Computed values

Q: What does WC give for orthorhombic Ni₃B₂ (space group Immm, No. 71)?
A: The average DOS within approximately ±0.2 eV of the Fermi level is 0.398 states/eV per atom.

Task: estimate the vdW-DF3-opt2 result for tetragonal Ta₂Co₂Ag (space group P4/mbm, No. 127).
Answer: average DOS within approximately ±0.2 eV of the Fermi level 0.817 states/eV per atom

Task: estimate the DFT-LDA result for orthorhombic Ag₂Cu₄Al (space group Imm2, No. 44).
Answer: average DOS within approximately ±0.2 eV of the Fermi level 0.281 states/eV per atom

Task: estimate the optB88-vdW result for trigonal WTiS₂Se₂ (space group P3m1, No. 156).
Answer: average DOS within approximately ±0.2 eV of the Fermi level 0.325 states/eV per atom

Q: What does DFT-LDA give for orthorhombic Na₂Cu₃O₄ (space group Immm, No. 71)?
A: The average DOS within approximately ±0.2 eV of the Fermi level is 0.547 states/eV per atom.

Task: estimate the DFT (PBEsol) result for Sr2Co2O5 (space group P4/mmm).
Answer: average DOS within approximately ±0.2 eV of the Fermi level 0.857 states/eV per atom, spin polarization near EF -65.29 % and largest on-site spin moment 1.315 Bohr magnetons
Experiment gives SrCoO2.5 (Ima2) an ordered moment of 3.12 μB (for Co, give or take 0.13, the larger of two, on the octahedral site, at 10 K, by neutron diffraction, on a powder).

Q: What does PBEsol+U give for tetragonal SmNiRuGe₂ (space group I4̄m2, No. 119) (at p = 3 GPa)?
A: The average DOS within approximately ±0.2 eV of the Fermi level is 0.556 states/eV per atom, the spin polarization near EF is 26.95 % and the largest on-site spin moment is 5.638 Bohr magnetons.

Task: estimate the LAK result for Zr6FeGaSn (space group P-6) (-3% biaxial strain in the (0001) plane, other dimensions held).
Answer: average DOS within approximately ±0.2 eV of the Fermi level 1.022 states/eV per atom

Task: estimate the HSE06 hybrid DFT result for tetragonal Sr₂Ni₃ZnGe₄ (space group P4̄m2, No. 115).
Answer: average DOS within approximately ±0.2 eV of the Fermi level 0.325 states/eV per atom

Task: estimate the r2SCAN+SOC result for rhombohedral AuPd₄Sb (space group R3̄m, No. 166).
Answer: average DOS within approximately ±0.2 eV of the Fermi level 0.386 states/eV per atom

Task: estimate the BEEF-vdW result for tetragonal CuPt₄Ni₃ (space group I4/mmm, No. 139).
Answer: average DOS within approximately ±0.2 eV of the Fermi level 1.192 states/eV per atom, spin polarization near EF -48.84 % and largest on-site spin moment 0.790 Bohr magnetons

Task: estimate the r2SCAN meta-GGA result for Mg4IrAuIn2 (space group P-6m2).
Answer: average DOS within approximately ±0.2 eV of the Fermi level 0.344 states/eV per atom, modulus of rigidity (Hill average) 32.40 GPa, polycrystalline Young's modulus (Hill) 85.90 GPa, c11 147.7 GPa, c12 95.87 GPa and c13 38.09 GPa